DFT results

monoclinic Sc₅InN₆ in #12; PET-MAD-S 1.6 (machine-learned potential) (remark: without LO-TO splitting); highest phonon wavenumber at q = 0 (without LO–TO splitting): 628 1/cm
monoclinic K₃GaP₂ in #15; GGA-PBE (remark: without LO-TO splitting); highest phonon wavenumber at q = 0 (without LO–TO splitting): 462 1/cm
rhombohedral LuScPt₂Bi₂ in #160; GGA-PBE (remark: without LO-TO splitting); highest phonon wavenumber at q = 0 (without LO–TO splitting): 207 1/cm
tetragonal Co₃Ni in #123; MEAM (force field) (remark: without LO-TO splitting); highest phonon wavenumber at q = 0 (without LO–TO splitting): 288 1/cm
rhombohedral PbSiGe₂ in #160; MACE-MPA-0 (machine-learned potential) (remark: without LO-TO splitting); highest phonon wavenumber at q = 0 (without LO–TO splitting): 306 1/cm
trigonal NbSiC₂ in #156; GGA-PBE (remark: without LO-TO splitting); highest phonon wavenumber at q = 0 (without LO–TO splitting): 761 1/cm
monoclinic ordered NiGe₀.₅Si₀.₅ in #11; MACE-MPA-0 (machine-learned potential) (remark: without LO-TO splitting); highest phonon wavenumber at q = 0 (without LO–TO splitting): 355 1/cm
Pt2SiGe in Pmc21; GGA-PBE (remark: without LO-TO splitting); highest phonon wavenumber at q = 0 (without LO–TO splitting): 374 1/cm
rhombohedral ordered Ga₀.₅Al₀.₅P₀.₅Sb₀.₅ in #160; GGA-PBEsol (remark: without LO-TO splitting); highest phonon wavenumber at q = 0 (without LO–TO splitting): 366 1/cm
orthorhombic ScVGe₄ in #22; SevenNet-0 (machine-learned potential) (remark: without LO-TO splitting); highest phonon wavenumber at q = 0 (without LO–TO splitting): 275 1/cm
ZnSiN2 in P3m1; PET-OMat-S (machine-learned potential) (remark: without LO-TO splitting); highest phonon wavenumber at q = 0 (without LO–TO splitting): 976 1/cm
monoclinic PtPdTe₄ in #14; GGA-PBEsol (remark: without LO-TO splitting); highest phonon wavenumber at q = 0 (without LO–TO splitting): 163 1/cm
trigonal Ni₂AuInBi in #156; SevenNet-0 (machine-learned potential) (remark: without LO-TO splitting); highest phonon wavenumber at q = 0 (without LO–TO splitting): 169 1/cm
orthorhombic Mn₂FeGe in #40; PET-OMat-S (machine-learned potential) (remark: without LO-TO splitting); highest phonon wavenumber at q = 0 (without LO–TO splitting): 299 1/cm
TiCrN2 in P4/mmm; PET-OMat-S (machine-learned potential) (remark: without LO-TO splitting); highest phonon wavenumber at q = 0 (without LO–TO splitting): 507 1/cm
orthorhombic ordered Hf₀.₇₅Zr₀.₂₅N in #44; SevenNet-0 (machine-learned potential) (remark: without LO-TO splitting); highest phonon wavenumber at q = 0 (without LO–TO splitting): 632 1/cm
orthorhombic TiSnSe₄ in #74; MACE-MPA-0 (machine-learned potential) (remark: without LO-TO splitting); highest phonon wavenumber at q = 0 (without LO–TO splitting): 245 1/cm
Zn2SiO4 in Pbam; GGA-PBEsol (remark: without LO-TO splitting); highest phonon wavenumber at q = 0 (without LO–TO splitting): 793 1/cm
HfSnS2Se2 in Pm; PET-OMat-S+D3(BJ) (machine-learned potential) (remark: without LO-TO splitting); highest phonon wavenumber at q = 0 (without LO–TO splitting): 301 1/cm
In2Ga3As5 in Cm; GGA-PBEsol (remark: without LO-TO splitting); highest phonon wavenumber at q = 0 (without LO–TO splitting): 255 1/cm [observed: In0.4Ga0.6As (alloy, F-43m): highest zone-centre phonon 260 cm⁻¹ (far-infrared reflectivity)]
monoclinic As₂SSe₂ in #8; MACE-MPA-0+D3(BJ) (machine-learned potential) (remark: without LO-TO splitting); highest phonon wavenumber at q = 0 (without LO–TO splitting): 312 1/cm
rhombohedral carbon (C) in #166, free-standing 2D crystal, N = 2 layers; r2SCAN+rVV10 (remark: without LO-TO splitting); highest phonon wavenumber at q = 0 (without LO–TO splitting): 1603 1/cm
CaPbTe2 in R-3m; GGA-PBEsol (remark: without LO-TO splitting); highest phonon wavenumber at q = 0 (without LO–TO splitting): 176 1/cm
Cu2SnBi in P-6m2; PET-OMat-S (machine-learned potential) (remark: without LO-TO splitting); highest phonon wavenumber at q = 0 (without LO–TO splitting): 212 1/cm